Computed values

| Compound | Symmetry | System | Method | Remark | Result | experiment |
|---|---|---|---|---|---|---|
| CdZnFe₂Ti₈ | I4/mmm | - | optB88-vdW | - | density of states within about 0.4 eV of the Fermi level 0.812 states/eV per atom | - |
| CuZrHf₂N | P4/mmm | - | PET-OMat-S (machine-learned potential) | - | shear modulus (Hill average) 82.14 GPa; Young's modulus (Hill average) 210.2 GPa; elastic constant C11 308.4 GPa; elastic constant C12 95.30 GPa; elastic constant C13 81.75 GPa; elastic constant C33 298.1 GPa | - |
| orthorhombic magnesium germanium nitride | Pna2₁ | - | HSE06 | - | computed band gap 4.17 eV | MgGeN2 (Pna21): band gap 4.28 eV (film, optical transmittance) |
| SnHgAg₂S₂Te₂ | C2 | - | r2SCAN+D3(BJ) | doubtful: the gap is so narrow that the bands may be inverted | electron effective mass 0.06 m_e | - |
| MnPtCo₂Cu₂ | P4/mmm | - | PBEsol+DMFT | - | largest lasting moment of a d shell in the paramagnet 3.617 μB; largest instantaneous moment of a d shell 3.752 μB | - |
| LuBaTe₂ | R3̄m | at the lattice parameters of BaLaTe₂ | r2SCAN | - | resistivity at 300 K 42.3 μΩ cm | - |
| Y₂CaGeO₆ | R3̄ | - | r2SCAN+rVV10 | - | hole mass (harmonic mean over directions) 1.618 m_e | - |
| CoNbTi₄ | P4/mmm | sheared by +6.75% between the [001] and [100] axes | MACE-MPA-0 (machine-learned potential) | - | energy relative to the unstrained cell 7.203 meV/atom; shear stress 2.313 GPa | - |
| Hg₃SSe₂ | Cc | - | Stillinger-Weber (force field) | - | elastic Debye temperature 176.9 K | - |
| SnGaKS₄ | I4̄ | (001) plane strained biaxially by +1.5%, remaining dimensions unchanged | r2SCAN | - | mean distance to the nearest neighbour 2.438 Å; shortest distance from K to its first shell of neighbours 3.158 Å; longest distance from K to its first shell of neighbours 3.158 Å | - |
| ordered Mg₀.₆Zn₀.₄ | Immm | - | r2SCAN | - | density of states within about 0.4 eV of the Fermi level 0.296 states/eV per atom | - |
| AlGa₂N₂P | Imm2 | - | HISS+SOC | - | volume 13.5 Å³/atom | - |
| Hg2GeTe4 | I-4 | +2.25% shear strain between [001] and [100] | MACE-MPA-0+D3(BJ) (machine-learned potential) | - | lowest optical phonon at the zone centre (negative if imaginary) 31.46 cm⁻¹ | - |
| Cu5Ge | R32 | - | WC | - | computed band gap 0.00 eV | - |
| Ta3InC | Cmcm | - | r2SCAN | without LO-TO splitting | highest zone-center phonon 749 cm-1 | - |
| TlYSe₂ | P6₃/mmc | - | HSE06 | - | computed band gap 1.80 eV | - |
| PdVS₂ | R3̄m | - | AM05 | - | formation energy -0.69 eV/atom | - |
| BeSrPH | P3m1 | - | HSE06 | - | computed smallest direct gap 3.084 eV; hole mass (harmonic mean over directions) 0.750 m_e | - |
| Hf3NbC4 | P4/mmm | - | r2SCAN | - | density 11.56 g/cm³; mean distance to the nearest neighbour 2.273 Å; lattice constant a 3.254 Å; lattice constant c 9.178 Å; mean distance from the Nb site to its 6 nearest neighbours 2.283 Å | - |
| yttrium orthoniobate | P2/c | - | WC | - | hole mass (harmonic mean over directions) 1.742 m_e | - |
| InV₂C | P6₃/mmc | - | HSE06 | - | computed band gap 0.00 eV | - |
| silver gallium ditelluride | I4̄2d | ε_biax = -1.5% in the (110) plane | HSE06 | - | computed band gap 1.26 eV | unstrained AgGaTe2 (I-42d): band gap 1.32 eV |
| Na₂GeN₂ | I4/mmm | ε_biax = +0.75% in the (100) plane | HSE06 | - | lowest optical phonon at the zone centre (negative if imaginary) 98.24 cm⁻¹ | - |
| NiSrSO₆ | P312 | - | HSE06 | - | volume 11.3 Å³/atom | - |
| chalcopyrite CuAlS2 | I-42d | - | PBEsol | without LO-TO splitting | highest zone-center phonon 436 cm-1 | highest zone-centre phonon 446 cm⁻¹ (single crystal, 300 K, Raman scattering) |
| Cu₃Ni₂Sr | P6/mmm | - | r2SCAN | - | density 7.380 g/cm³; mean distance to the nearest neighbour 2.543 Å; lattice constant a 5.105 Å; lattice constant c 3.945 Å; mean distance from the Cu site to its 8 nearest neighbours 2.507 Å | - |
| WNb | P4/nmm | - | r2SCAN | - | density 13.66 g/cm³; mean distance to the nearest neighbour 2.776 Å; lattice constant a 3.216 Å; lattice constant c 6.506 Å; mean distance from the Nb site to its 14 nearest neighbours 2.993 Å | - |
| MgZnSe2 | P3m1 | -3% uniaxial strain along [0001] | r2SCAN | - | lattice constant a 4.136 Å; lattice constant c 6.521 Å; density 4.257 g/cm³; mean distance to the nearest neighbour 2.473 Å; shortest distance from Zn to its first shell of neighbours 2.437 Å; longest distance from Zn to its first shell of neighbours 2.495 Å | - |
| rocksalt magnesium selenide | Fm3̄m | uniaxial strain ε = -3% along [111] | DD-r2SCANH | - | computed band gap 3.16 eV | unstrained MgSe (zincblende, F-43m): band gap 4.0 eV |
| TlLi₂AsO₄ | I4̄2m | - | LDA | - | computed smallest direct gap 2.818 eV | - |
| ordered Hf₀.₅Ti₀.₅Ge | R3̄m | - | TPSS | - | density of states within about 0.2 eV of the Fermi level 0.275 states/eV per atom; mean Fermi velocity 4.103 10⁵ m/s | - |
| rhombohedral molybdenum(IV) sulfide | - | at p = 4 GPa | PBEsol+DMFT | - | largest lasting moment of a d shell in the paramagnet 0.054 μB; largest instantaneous moment of a d shell 1.723 μB | - |